DFT results

[r2SCAN meta-GGA] Ti2InAl [P4/mmm], +1.6% biaxial strain in the (100) plane: density of states N(E) averaged over approximately EF ± 0.2 eV = 0.750 states/eV per atom, average electron speed at the Fermi level = 3.385 10⁵ m/s, energy relative to the unstrained structure = 6.671 meV atom⁻¹, average in-plane stress (σxx + σyy)/2 (tensile > 0) = 3.601 GPa
[HSE06 hybrid DFT] Ba2Cr2Cu2S5Te [Pm, No. 6]: maximum local spin moment = 3.125 Bohr magnetons
[MACE-MPA-0 (machine-learned potential)] La3Ni2O7 [I4/mmm]: average volume per atom = 13 Å³/atom; vs experiment: La3Ni2O7 (Cmcm): volume 12.56 Å³/atom (diffraction)
[CHGNet 0.3.0 (machine-learned potential)] infinite-layer CuO2Sr [P4/mmm, No. 123], +1.5% uniaxial strain along [001]: average volume per atom = 14 Å³/atom